DFT results

According to DFT-PBEsol, Ca3Fe2PbO9 (P-3m1) (remark: without LO-TO splitting) has a highest optical phonon frequency at Γ of 705 cm⁻¹.
At the DFT-PBEsol level, SnGe5 (P3m1) (at 6 GPa) shows a lowest zone-centre optic mode frequency (negative when imaginary) of 37.31 cm⁻¹.
According to PET-MAD-S 1.6+D3(BJ) (machine-learned potential), TlClBr2 (P1, no. 1) (remark: without LO-TO splitting) has a highest optical phonon frequency at Γ of 221 cm⁻¹.
At the HISS level, Cs4K2Rb2Se3S (Fmm2, no. 42) shows a calculated band-gap energy of 3.0 eV.
At the r2SCAN-L level, B11 TiCu shows a density of states within about 0.2 eV of the Fermi energy of 0.618 states/eV per atom and an average band velocity magnitude at E_F of 3.742 10⁵ m/s.
At the DFT-PBEsol level, MgZn4S3Se2 (R3m) (+3.6% uniaxial strain along [1-100]) shows a static k value of 9.
At the HSE06+D3 level, NaInP2Se3S3 (P1, no. 1) (in the NaAlP2Se3S3 lattice) (remark: without LO-TO splitting) shows a highest optical phonon frequency at Γ of 589 cm⁻¹.
According to r2SCAN+D4, AgZn2GaSe4 (I-42m) (+2.4% uniaxial strain along [110]) has a total energy per atom referenced to zero strain of 2.716 meV/atom and a uniaxial stress (tension positive) of 1.542 GPa.
At the TASK level, Ra3SrSe4 (Cmmm, no. 65) (remark: doubtful) shows a hole conductivity effective mass (directional harmonic mean) of 0.627 m_0.
According to DFT-r2SCAN, Ta8Ir (I4/mmm) (on the lattice of V8Ir) has a calculated band-gap energy of 0.0 eV.
According to vdW-DF-cx, CuInCl4 (I-4) has a bulk modulus K of 13 GPa.
At the DFT-PBEsol level, 6H-zinc(II) sulfide (remark: without LO-TO splitting) shows a highest optical phonon frequency at Γ of 338 cm⁻¹. Experiment gives ZnS (F-43m) a highest zone-centre phonon of 276.9 cm⁻¹ (inelastic neutron scattering at room temperature).